Simulation summary

alpha-MnS (Fm-3m) | r²SCAN+rVV10 | density: 4.24 g/cm³ | energy above competing phases: 13 meV/atom | cohesive energy: 4.36 eV/atom [expt.: density = 3990 kg/m³ (298 K), cohesive energy = 773 kJ/mol (heats of formation)]
Al3BP4 (P6_3mc) | DFT (r2SCAN) | volume: 18.1 Å³/atom
Co4Pd3Pt (R-3m) | DFT (r2SCAN) | largest atomic moment: 2.15 μB | magnetisation: 0.99 T | size of the spin polarisation at Fermi level: 74 % | lead of parallel spins over the best other order: 64 meV per magnetic atom
Ta4TiSiC4 (P6_3mc), spin-paired calculation | DFT-PBE | density: 11.67 g/cm³ | cohesive energy: 8.01 eV/atom | states at Fermi level: 0.42 per eV per atom
SrBa2F6 (P-62m) | DFT (r2SCAN) | magnetic moment: 0.00 μB/atom
RbYS2 (R3m) | DD-r²SCANH with spin-orbit coupling | theoretical band gap: 4.23 eV [expt.: RbYS2 (R-3m): band gap = 4.04 eV (doped, band edge in photoluminescence excitation)]
RaRb2SiS4 (I-42m) | r²SCAN+rVV10 | magnetic moment: 0.00 μB/atom
Ta3O4 (P-31m) | DFT (r2SCAN) | volume: 12.7 Å³/atom
HS2O4Cl3 (P-1) | r²SCAN+D4 | formation energy: -0.81 eV/atom
Rb2BiCl4 (I4/mcm) | DFT (r2SCAN) | theoretical band gap: 0.00 eV
molybdenum disulfide (Cm) | DFT-PBE | formation energy: -0.76 eV/atom [expt.: MoS2 (molybdenite, P63/mmc): formation enthalpy = -271.8 kJ/mol (298.15 K)]
VLiF3 (Pnc2) | r²SCAN+rVV10 | formation energy: -3.07 eV/atom
Bi2KBr7 (P-1) | HSEsol | volume: 38.5 Å³/atom
Ba2Pb5Bi (I4/mmm) | DFT (r2SCAN) | formation energy: -0.48 eV/atom
CuPdCr4S8 (F-43m) | DFT (r2SCAN) | largest atomic moment: 2.65 μB | magnetisation: 0.45 T | size of the spin polarisation at Fermi level: 54 % | lead of parallel spins over the best other order: 29 meV per magnetic atom
Cr2CsCl4F3 (I4_1/amd) | r²SCAN+U+rVV10 | density: 3.54 g/cm³ | energy above competing phases: 132 meV/atom
AuPdMn (P4/nmm) | DFT (r2SCAN) | largest atomic moment: 4.12 μB | magnetisation: 0.00 T | size of the spin polarisation at Fermi level: 0.0 % | lead of parallel spins over the best other order: -45.6 meV per magnetic atom
IrTm2Li3 (P4/mmm) | DFT-PBE (remark: 4f moments left out) | magnetic moment: 0.00 μB/atom
Co3SrO6 (P-31m) | DFT (r2SCAN) | density: 5.02 g/cm³ | energy above competing phases: 18 meV/atom | cohesive energy: 5.02 eV/atom | states at Fermi level: 0.20 per eV per atom
MoMg2O4Br2 (Amm2) | DFT-PBE | formation energy: -2.03 eV/atom
PtPdS2 (Pmmm) | hybrid DFT (HSE06) | theoretical least direct gap: 1.15 eV
NbNiSe3 (C2/m) | the learned potential PET-OMATPES, at its own relaxed structure and not DFT's | volume in a learned potential, at its own relaxed structure: 21.74 Å³ per atom | formation energy in a learned potential, at its own relaxed structures: -0.703 eV per atom | energy above rivals in a learned potential, at its own relaxed structures: 48 meV per atom
Z-phase CrTaN (P4/nmm) | DFT-PBE | density: 12.20 g/cm³ | energy above competing phases: -7 meV/atom | cohesive energy: 6.61 eV/atom | states at Fermi level: 0.34 per eV per atom
Ba2BiInSe5 (Cmc21) | G0W0 with spin-orbit coupling | theoretical band gap: 1.97 eV [expt.: band gap = 1.4 eV]